Simulation summary

At the SG4 level, L12 Mg3In [Pm-3m] shows a volume of 22.1 Å³ per atom.

According to mBEEF, AgHS [Aem2] has a theoretical band gap of 2.34 eV.

According to PBEsol, tantalum pentoxide [C2/m] (external pressure of 12 GPa) has a lowest optical phonon at the zone centre (negative if imaginary) of -153.0 cm⁻¹, a mean electronic relative permittivity of 5.405 and a long-wavelength refractive index (mean over directions) of 2.325. In experiments on Ta2O5 (phase not stated) at ambient pressure, the electronic permittivity is 4.84 (refractive index squared) and the refractive index is 2.28 (at 400 nm).

According to optPBE-vdW, high-pressure clinoenstatite (MgSiO3) [C2/c] (at 8 GPa) (remark: without LO-TO splitting) has a top optical phonon of 1068 cm⁻¹. Experiment gives MgSiO3 (R-3) at ambient pressure a highest zone-centre phonon of 802 cm⁻¹ (powder, 293 K, Raman spectroscopy).

According to r2SCAN, ordered LuGaSi0.5Ge1.5O7 [C2/m] has a mean electronic relative permittivity of 4.154 and a long-wavelength refractive index (mean over directions) of 2.038.

At the r2SCAN level, ordered Sc0.5Al0.5N [P4/nmm] (external pressure of 3 GPa) shows a volume of 9.9 Å³ per atom.

At the HSE12 level, Sc3Ir2Ag [Cmmm] (using the Sc3Ir2Cu cell parameters) shows a density of states within about 0.2 eV of the Fermi level of 0.375 states/eV per atom.

According to r2SCAN, GaPSe3Te [P1] has a theoretical band gap of 1.26 eV.

According to HISS, Ra4SO3 [C2/m] has a mean electron mass of 0.33 electron masses.

According to PBEsol, In5P2AsN2 [R3m] has a density of states within about 0.2 eV of the Fermi level of 0.082 states/eV per atom.

At the HISS+SOC level, Zr2CO [Pmma] (using the Zr2CN cell parameters) shows a density of states within about 0.2 eV of the Fermi level of 0.193 states/eV per atom.

At the PBEsol+DMFT level, La2NiGaC [P4/mmm] shows a largest lasting moment of a d shell in the paramagnet of 0.094 μB, a largest instantaneous moment of a d shell of 1.095 μB and a mass enhancement of the quasiparticles of 1.096.

According to HSE06, BaCuSn [P4/nmm] has a bulk modulus of 33 GPa.

According to r2SCAN, Ti2S [P-3m1] (using the Hf2S cell parameters) has a theoretical band gap of 0.00 eV. When unstrained Ti2S (Pnnm) is measured, the band gap is 0 eV (metallic, no gap).

According to AM05, GeTiN2O [I4mm] (remark: without LO-TO splitting) has a top optical phonon of 869 cm⁻¹.

At the HISS level, ordered Ba0.25Ca0.75ZnGe [C2/m] shows a theoretical band gap of 0.00 eV.

According to HSE06, zinc silicate [I-42m] (under uniaxial strain of +1% in the [001] direction) has a theoretical band gap of 4.59 eV. Measurements on unstrained Zn2SiO4 (willemite, R-3) find a band gap of 5.4 eV.

According to TASK, GaIn6N2As5 [R3m] has a density of states within about 0.4 eV of the Fermi level of 0.062 states/eV per atom.

At the r2SCAN level, BaTiMnP2O [Pmmm] (using the BaTiMnAs2O cell parameters) shows a density of states within about 0.2 eV of the Fermi level of 0.442 states/eV per atom, a spin polarisation near the Fermi level of -4.13 % and a largest spin moment on one atom of 3.596 μB.

At the PBEsol level, LaBi4AgS8 [R3m] (using the LaIn4AgS8 cell parameters) shows a lowest optical phonon at the zone centre (negative if imaginary) of -36.64 cm⁻¹.

At the PBEsol level, TiMo2Cu [F-43m] shows a bulk modulus of 206 GPa.

According to PET-OMat-S (machine-learned potential), B3As2Sb [P3m1] ((10-10) biaxial strain, ε = -2.25%) has a mean lattice thermal conductivity at 300 K of 303.5 W/(m K), a lattice thermal conductivity across the c axis at 300 K of 359.3 W/(m K), a lattice thermal conductivity along the c axis at 300 K of 192.0 W/(m K) and a mean lattice thermal conductivity at 300 K with a single isotope of each element of 351.4 W/(m K).

At the rVV10 level, C3BrN [P2_1/m] (external pressure of 3 GPa) shows a volume of 15.6 Å³ per atom.

According to r2SCAN, KSr2O6I [R-3] ((11-20) biaxial strain, ε_∥ = +1.5%, ε_⊥ = 0) has a lowest optical phonon at the zone centre (negative if imaginary) of 95.81 cm⁻¹, a mean electronic relative permittivity of 3.043 and a long-wavelength refractive index (mean over directions) of 1.744.